Calculated properties

PtSe4 in P2_1/c by r2SCAN+rVV10 -> V/N 22.8 Å^3/atom
Mg3P2 in P-3m1 by r2SCANh -> V/N 19.4 Å^3/atom [experiment: Mg3P2 (Pn-3m): volume = 20.75 Å³/atom (diffraction)]
LaAlO in P4/nmm by r²SCAN -> V/N 23.1 Å^3/atom
Ta5AlSb2 in I4/mcm by r2SCAN+rVV10 -> V/N 18.0 Å^3/atom
Nb6NiIn in Pm-3 by r²SCAN -> V/N 17.5 Å^3/atom
Lu3NiC4 in Immm by r²SCAN -> V/N 12.5 Å^3/atom
La6O6(O2)5 in C2/m by r2SCAN+rVV10 -> V/N 14.3 Å^3/atom
Li2MgTiO4 in Pmn2_1 by r²SCAN -> V/N 11.1 Å^3/atom